C6H6CdN8O4 (C2/c): theory against experiment

Volume. Calculations give 10.56 Å³/atom with r²SCAN+rVV10. Experiment gives 10.92 Å³/atom (296 K, diffraction) and 10.92 Å³/atom (293 K, diffraction).